Calculated properties

Cu3AsS4 (space group #215) by hybrid DFT (HSE06) -> volume 18 Å^3/atom; vs measured: Cu3AsS4 (Pmn21): volume = 18.27 Å³/atom (diffraction)
CsIr2P2 (space group #139) by DFT (r2SCAN) -> volume 22 Å^3/atom
UAl (space group #63) by DFT (r2SCAN) -> volume 19 Å^3/atom
ScHf2Ga3 (space group Amm2) by DFT (r2SCAN) -> volume 19 Å^3/atom